| crystal | symmetry | lab value | functional | average volume per atom [Å³/atom] |
|---|---|---|---|---|
| Ru | Fmm2 | Ru (P63/mmc): volume 13.55 Å³/atom (diffraction) | r2SCAN | 13.7 |